Calculated properties

Compound & Symmetry & Case & Functional & Remark & Result & lab value \\
\hline
Ag2CuZn & P4mm & on the lattice of Ir2CuZn & HSE & - & mean density of states in a window of roughly ±0.2 eV centred on E$_{F}$ 0.225 states/eV per atom & - \\
Rh$_{5}$Cu & P4/mmm, #123 & under 12 GPa & GGA-PBEsol & - & mean density of states in a window of roughly ±0.2 eV centred on E$_{F}$ 1.205 states/eV per atom & - \\
PtAl$_{4}$Sn & P4/mmm, #123 & in the PtAl$_{4}$Ge lattice & GGA-PBEsol & - & mean density of states in a window of roughly ±0.2 eV centred on E$_{F}$ 0.220 states/eV per atom; direction-averaged ω$_{p}$ 4.396 eV; Drude ħω_p (ab-plane component) 4.425 eV; bare c-axis plasma frequency ω$_{p}$,c 4.338 eV; bulk resistivity × MFP, directional mean 22.25 10⁻¹⁶ Ω m²; ρλ perpendicular to the c-axis 22.34 10⁻¹⁶ Ω m² & - \\
RhCu$_{3}$ & Pmm2, #25 & - & AM05 & - & mean density of states in a window of roughly ±0.2 eV centred on E$_{F}$ 0.736 states/eV per atom & - \\
CuAl2Si & P63/mmc & - & GGA-PBEsol & - & mean density of states in a window of roughly ±0.2 eV centred on E$_{F}$ 0.405 states/eV per atom & - \\
IrPdCuAl & F$\bar{4}$3m, #216 & - & HSE & - & mean density of states in a window of roughly ±0.2 eV centred on E$_{F}$ 0.271 states/eV per atom; mean magnitude of the group velocity on the Fermi surface 7.392 10⁵ m/s & - \\
VFe$_{3}$ & Pm$\bar{3}$m, #221 & - & GW (G0W0@PBE) & doubtful & mean density of states in a window of roughly ±0.2 eV centred on E$_{F}$ 1.308 states/eV per atom; spin polarisation in the vicinity of the Fermi level -37.27 % & - \\
TaVGe & I4/mmm, #139 & - & GGA-PBEsol & - & mean density of states in a window of roughly ±0.2 eV centred on E$_{F}$ 0.578 states/eV per atom; G$_{VRH}$ 74.24 GPa; Hill Young's modulus E$_{H}$ 198.8 GPa; direction-averaged ω$_{p}$ 3.929 eV; Drude ħω_p (ab-plane component) 3.885 eV; bare c-axis plasma frequency ω$_{p}$,c 4.016 eV & - \\
BaScCu$_{2}$Ge$_{2}$ & P$\bar{3}$m1, #164 & - & GGA-PBEsol & - & mean density of states in a window of roughly ±0.2 eV centred on E$_{F}$ 0.415 states/eV per atom; G$_{VRH}$ 47.32 GPa; Hill Young's modulus E$_{H}$ 117.0 GPa; second-order elastic constant C$_{11}$ 167.1 GPa; second-order elastic constant C$_{12}$ 45.56 GPa; second-order elastic constant C$_{13}$ 33.71 GPa & - \\
InTiZnGa & Pmmm & - & r²SCAN & - & mean density of states in a window of roughly ±0.2 eV centred on E$_{F}$ 0.288 states/eV per atom; mean magnitude of the group velocity on the Fermi surface 6.740 10⁵ m/s; direction-averaged ω$_{p}$ 4.912 eV; bulk resistivity × MFP, directional mean 15.74 10⁻¹⁶ Ω m² & - \\
TiMo$_{2}$CN$_{2}$ & Cm, #8 & - & rev-vdW-DF2 & - & mean density of states in a window of roughly ±0.2 eV centred on E$_{F}$ 0.186 states/eV per atom & - \\
Ru$_{4}$Al$_{3}$Si & Pmmm, #47 & - & LDA+SOC & - & mean density of states in a window of roughly ±0.2 eV centred on E$_{F}$ 0.657 states/eV per atom & - \\
L10 iron platinum & P4/mmm, #123 & - & HSE & - & mean density of states in a window of roughly ±0.2 eV centred on E$_{F}$ 0.422 states/eV per atom; spin polarisation in the vicinity of the Fermi level -47.60 %; maximum local spin moment 3.533 μ_B & ordered moment 2.8 μB (for Fe, by neutron diffraction, on a bulk sample) \\
Nb & Im-3m & -1.5% uniaxial strain along [001] & HSE03+SOC & - & mean density of states in a window of roughly ±0.2 eV centred on E$_{F}$ 1.339 states/eV per atom; mean magnitude of the group velocity on the Fermi surface 6.267 10⁵ m/s & - \\
Ba$_{2}$NiGe & R3m, #160 & in the Ba$_{2}$PdGe lattice & optB86b-vdW & - & mean density of states in a window of roughly ±0.2 eV centred on E$_{F}$ 0.912 states/eV per atom; mean magnitude of the group velocity on the Fermi surface 2.334 10⁵ m/s & - \\
Mn$_{2}$PtGe & P4/mmm, #123 & - & AM05 & - & mean density of states in a window of roughly ±0.2 eV centred on E$_{F}$ 0.756 states/eV per atom; mean magnitude of the group velocity on the Fermi surface 2.642 10⁵ m/s; spin polarisation in the vicinity of the Fermi level -3.69 %; maximum local spin moment 2.529 μ_B & - \\
Ba$_{2}$Rh & Fm$\bar{3}$m, #225 & in the Sr$_{2}$Rh lattice & HSE & - & mean density of states in a window of roughly ±0.2 eV centred on E$_{F}$ 0.713 states/eV per atom; mean magnitude of the group velocity on the Fermi surface 4.276 10⁵ m/s & - \\
AgCuIn & I4mm, #107 & -3% biaxial strain parallel to (100) & GGA-PBEsol & - & mean density of states in a window of roughly ±0.2 eV centred on E$_{F}$ 0.272 states/eV per atom; mean magnitude of the group velocity on the Fermi surface 11.38 10⁵ m/s; E$_{strain}$ 4.923 meV per atom; mean biaxial stress (tension positive) -1.321 GPa & - \\
WZrSi$_{2}$ & P2$_{1}$/m, #11 & in the WTiSi$_{2}$ lattice & HSE12s & - & mean density of states in a window of roughly ±0.2 eV centred on E$_{F}$ 0.216 states/eV per atom & - \\
TiV$_{2}$Ru & Immm, #71 & - & GGA-PBEsol & - & mean density of states in a window of roughly ±0.2 eV centred on E$_{F}$ 0.651 states/eV per atom; mean magnitude of the group velocity on the Fermi surface 4.419 10⁵ m/s; G$_{VRH}$ 100.4 GPa; Hill Young's modulus E$_{H}$ 260.5 GPa; direction-averaged ω$_{p}$ 5.454 eV; bulk resistivity × MFP, directional mean 8.638 10⁻¹⁶ Ω m² & - \\
MnO2 & Pnnm & - & GGA-PBEsol & - & mean density of states in a window of roughly ±0.2 eV centred on E$_{F}$ 0.241 states/eV per atom; maximum local spin moment 2.160 μ_B & MnO2 (P42/mnm): ordered moment 2.34 μB (for Mn) \\
ZrNi$_{5}$ & Cmmm, #65 & uniaxial strain ∥ [010]: +0.8% & HSE & - & mean density of states in a window of roughly ±0.2 eV centred on E$_{F}$ 0.385 states/eV per atom; E$_{strain}$ 0.322 meV per atom; axial stress under uniaxial loading (tensile positive) 1.092 GPa & - \\
HgP$_{2}$ & I4$_{1}$22, #98 & - & GGA-PBEsol & - & mean density of states in a window of roughly ±0.2 eV centred on E$_{F}$ 0.079 states/eV per atom; G$_{VRH}$ 10.85 GPa; Hill Young's modulus E$_{H}$ 30.46 GPa; second-order elastic constant C$_{11}$ 61.91 GPa; second-order elastic constant C$_{12}$ 42.65 GPa; second-order elastic constant C$_{13}$ 44.23 GPa & - \\
AlB2-type vanadium diboride & P6/mmm, #191 & strained +1.5% in shear between [0001] and [1$\bar{1}$00] & LDA (VWN) & - & mean density of states in a window of roughly ±0.2 eV centred on E$_{F}$ 0.410 states/eV per atom; mean magnitude of the group velocity on the Fermi surface 4.869 10⁵ m/s & - \\